Simulation summary

| Crystal | Space group | Functional | Atomic volume [Å³ per atom] | experimental value |
|---|---|---|---|---|
| BaCa2PSb | P4mm | DFT (LDA) | 35.7 | - |
| Ni2Cu | C2/c | EAM (force field) | 11.4 | - |
| MgCu2O3 | Pmmn | DFT-PBEsol | 10.0 | volume 9.94 Å³/atom (diffraction) |
| Sc2VAsO8 | I-4m2 | revTPSS | 11.9 | - |
| Ba4LiAg3Cu4As8 | I-42m | DFT-HSE06 | 21.4 | - |
| CdSnSb2 | I-42d | MACE-MPA-0 (machine-learned potential) | 35.9 | - |
| Hf3TiN | Pm-3m | DFT-r2SCAN | 17.5 | - |
| V5Cr4Ni | P4/mmm | DFT-PBEsol | 11.9 | - |
| MgLaSn | I4/mmm | DFT-r2SCAN | 29.0 | - |
| WAu5Zn2 | Fmmm | MACE-MPA-0 (machine-learned potential) | 16.9 | - |
| Ti2ZrS3Se3 | R3 | HSE06+D3 | 22.0 | - |
| BaYPt2P2 | P-3m1 | DFT-PBEsol | 20.9 | - |